Crystal & Symmetry & System & expt. & Theory & Remark & Result \\
\hline
TaTi2N3 & P6_3mc, no. 186 & - & - & PBEsol+DMFT & - & maximum PM-phase persistent d-shell moment 0.077 μ_B; largest unscreened (instantaneous) d-shell local moment 1.374 μ_B; quasiparticle mass enhancement 1/Z 1.104 \\
TiSi3O8 & Cmmm & - & - & PBEsol & without LO-TO splitting & top zone-centre optical mode 897 cm^-1 \\
Ga2S2Te & Cc, no. 9 & under uniaxial strain of +1.5% in the [100] direction & - & evGW0@PBEsol & - & theoretical energy gap 2.98 eV \\
V3Ni2 & I4/mmm, no. 139 & - & - & MEAM (force field) & - & second-order elastic constant C11 275.8 GPa; second-order elastic constant C12 118.7 GPa; second-order elastic constant C13 136.7 GPa; second-order elastic constant C33 353.8 GPa; second-order elastic constant C44 69.77 GPa \\
HfSn3S8 & P2, no. 3 & - & - & WC & - & theoretical energy gap 0.00 eV \\
Au3Ag3Al2 & P-62m & - & - & LDA & - & average DOS within approximately ±0.2 eV of the Fermi level 0.234 states/eV per atom \\
AgSb3 & P4/mmm, no. 123 & - & - & HSE06 & doubtful: it relaxed to a cell whose proportions differ from the given one's by over 8% & average DOS within approximately ±0.2 eV of the Fermi level 0.340 states/eV per atom; average band velocity magnitude at E_F 11.56 10⁵ m/s \\
Ca2IrGaN & P4/mmm, no. 123 & - & - & vdW-DF-cx & - & atomic volume 18.7 Å³ per atom \\
Na4OBrI & I4mm, no. 107 & - & - & PBEsol & - & electron effective mass m* 0.29 m₀ \\
K2AgIrCl6 & P-3m1, no. 164 & under uniaxial strain of +0.5% in the [1-100] direction & - & r2SCAN & - & atomic volume 27.9 Å³ per atom \\
Hg3Al3S3IBr2 & P31m & - & - & optB88-vdW & - & K_0 21 GPa \\
TaNbSi2P2 & P4mm, no. 99 & - & - & AM05 & - & average DOS within approximately ±0.2 eV of the Fermi level 0.238 states/eV per atom \\
SrPdCuGe2 & I-4m2 & at 8 GPa & - & r2SCAN & - & volumetric strain -7.578 % \\
CaPtAu2 & P4/mmm, no. 123 & - & - & PBEsol & - & electrical resistivity at 300 K 6.6 μΩ-cm \\
LiCuInAlSe4 & I-4, no. 82 & - & - & vdW-DF3-opt2 & - & orientationally averaged effective hole mass (harmonic average) 0.498 m₀; mixing energy relative to Cu2InAlSe4 and Li2InAlSe4 in the I-4 structure 6.627 meV atom⁻¹ \\
TaIrGe & F-43m & on the lattice of TaIrSi & - & HSE06 & - & theoretical E_g^dir 2.503 eV \\
ScPtPd2 & P4/mmm, no. 123 & external pressure of 5 GPa & - & r2SCAN & - & lowest optical phonon frequency at Γ (imaginary shown as negative) 131.9 cm^-1 \\
W2Ti2S7Se & P3m1 & +1.5% biaxial strain in the (0001) plane & - & HSE06+D3(BJ) & - & theoretical energy gap 0.00 eV \\
Ga5NAs4 & I-4 & - & - & MACE-MPA-0 (machine-learned potential) & - & second-order elastic constant C44 43.68 GPa; polycrystalline Poisson's ratio ν (Hill average) 0.281; Vickers hardness predicted by an empirical model 5.046 GPa; aggregate compressional wave velocity V_P 4.551 km/s; aggregate shear-wave velocity V_S 2.512 km/s; θ_D from elastic constants 303.2 K \\
ordered Ga0.5Al0.5P & C2/m, no. 12 & - & - & r²SCAN+D3(BJ) & doubtful & average ε_∞ 10.28; static refractive index n(0) averaged over directions 3.206 \\
ordered Ru5Si0.5Ge0.5 & C2/m, no. 12 & - & - & AM05 & doubtful: it includes the strain energy of another functional's geometry & ΔE_f 0.02 eV atom⁻¹ \\
CaIrSn & P4/nmm, no. 129 & external pressure of 6 GPa & - & PBEsol & - & atomic volume 21.0 Å³ per atom \\
Hg3SeTe2 & Pmm2, no. 25 & - & - & rev-vdW-DF2 & - & ΔE_f -0.17 eV atom⁻¹ \\
Li3VO4 & P-43m & - & Li3VO4 (Pmn21): highest zone-centre phonon 884 cm⁻¹ (powder, infrared absorption) & PBEsol & without LO-TO splitting & top zone-centre optical mode 821 cm^-1 \\